Computed values

Ti8CN3 (space group No. 21), biaxially strained by +1.2% in the (001) plane
functional: GFN1-xTB (tight binding)
E(ε) − E(0): 3.125 meV per atom
direction-averaged in-plane stress σip (positive for tension): 3.131 GPa

ordered Ga0.8Al0.2Sb (space group No. 119)
functional: PET-MAD-S 1.6 (machine-learned potential)
E_f: -0.24 eV/atom

Al4Zr2C5 (space group No. 166)
functional: DFT (r2SCAN)
N(E) within ~0.4 eV of EF: 0.152 states/eV per atom

Hf4AlN3 (space group No. 194), biaxially strained by +0.5% in the (0001) plane
functional: DFT (PBEsol)
N(E) within ~0.4 eV of EF: 0.223 states/eV per atom
E(ε) − E(0): 0.784 meV per atom
direction-averaged in-plane stress σip (positive for tension): 1.958 GPa

WNbS2Se2 (space group P-6m2)
functional: GFN1-xTB (tight binding)
atomic volume: 17.4 Å3/atom

Nb2Mo2S5Se3 (space group No. 156), +2.4% equibiaxial strain in (0001), other strain components zero
functional: GFN1-xTB (tight binding)
theoretical Eg: 0.00 eV

HgZnSSe (space group No. 160)
functional: Stillinger-Weber (force field)
Hill-averaged shear modulus GH: 25.46 GPa
E_Hill: 67.94 GPa
elastic constant C11: 100.4 GPa
elastic constant C12: 51.11 GPa
elastic constant C13: 49.22 GPa
elastic constant C33: 116.7 GPa

ordered Ga2Se1.5Te1.5 (space group No. 12)
functional: DFT (LDA)
atomic volume: 23.2 Å3/atom

TiTaO4 (space group No. 115)
functional: LAK
net spin moment: 0.16 μ_B/atom

Au7Zn (space group No. 10)
functional: DFT (PBEsol)
minimum distance from Zn to its nearest neighbors: 2.742 Å
longest Zn–X distance (X = first-shell neighbor): 2.920 Å

EuGe2-type calcium disilicide
functional: DFT (PBEsol)
remark: without LO-TO splitting
highest-frequency Γ mode without LO–TO splitting: 433 cm-1
expt.: CaSi2 (layered Zintl phase, R-3m): highest zone-centre phonon = 415 cm⁻¹ (powder, Raman spectroscopy)

PbCd4SeTe4 (space group No. 160)
functional: MACE-MPA-0 (machine-learned potential)
remark: without LO-TO splitting
highest-frequency Γ mode without LO–TO splitting: 157 cm-1

CrNb3S6 (space group No. 182)
functional: DFT (PBEsol)
spin polarization around the Fermi energy: 47.76 %
largest on-site spin moment: 2.457 Bohr magnetons

K3NaTe2O8 (space group P-3m1)
functional: SevenNet-0+D3(BJ) (machine-learned potential)
E_f: -1.50 eV/atom

Co2Pd11Al5 (space group No. 12)
functional: DFT (PBE)
largest on-site spin moment: 1.500 Bohr magnetons

δ-titanium nitride
functional: DFT (PBEsol)
remark: without LO-TO splitting
highest-frequency Γ mode without LO–TO splitting: 536 cm-1

Y2Sc5GaN8 (space group No. 21)
functional: DFT (PBEsol)
E_f: -1.71 eV/atom

FePtMn2 (space group No. 216)
functional: WC
remark: doubtful: it includes the strain energy of another functional's geometry
E_f: 0.05 eV/atom

ScYN2 (space group No. 123)
functional: MACE-MPA-0 (machine-learned potential)
E_f: -1.77 eV/atom

chalcopyrite AgInS2 (space group I-42d)
functional: CHGNet 0.3.0 (machine-learned potential)
atomic volume: 25.2 Å3/atom
expt.: volume = 24.16 Å³/atom (diffraction)

La2YAl3O9 (space group No. 65), biaxially strained by +1.6% in the (001) plane
functional: optB88-vdW
CBM effective mass: 0.52 m0

Pb2ZrNbO6 (space group P4/mmm)
functional: revTPSS
N(E) within ~0.2 eV of EF: 0.367 states/eV per atom

CsPbBr3 (space group Pm-3m), on the lattice of CsPbI3
functional: DFT (LDA)
theoretical Eg: 2.02 eV

Nb3Sb (space group Pm-3n), -1.2% biaxial strain in the (001) plane
functional: AM05
E(ε) − E(0): 6.794 meV per atom
direction-averaged in-plane stress σip (positive for tension): -5.005 GPa

Ta7Co3B8 (space group No. 191)
functional: DFT (PBE)
unit cell dimension a: 8.146 Å
lattice parameter c: 3.399 Å

Ti5CoAl10 (space group No. 99)
functional: DFT (PBEsol)
N(E) within ~0.4 eV of EF: 0.558 states/eV per atom

CoZnAl (space group F-43m)
functional: DFT (PBE)
softest optical mode frequency at q = 0 (negative if unstable): 225.1 cm-1

LiHfZr2 (space group No. 25), at 1.5 gigapascals
functional: DFT (PBEsol)
atomic volume: 20.5 Å3/atom

ordered Si2.5Ge0.5N4 (space group No. 9), under uniaxial strain of -0.8% in the [100] direction
functional: revPBE+D3(BJ)
directionally averaged hole effective mass (harmonic mean): 1.484 m0

MgZnSSe (space group P3m1), +1.5% biaxial strain in the (0001) plane
functional: TASK
directionally averaged hole effective mass (harmonic mean): 0.681 m0

HfTaTi2O8 (space group No. 47)
functional: revTPSS
spin polarization around the Fermi energy: 42.97 %
largest on-site spin moment: 0.455 Bohr magnetons

Ge8SSe7 (space group Cm), -2.25% uniaxial strain along [010]
functional: rev-vdW-DF2
longest Se–X distance (X = first-shell neighbor): 2.602 Å
mean transverse strain ε_trans: 1.080 %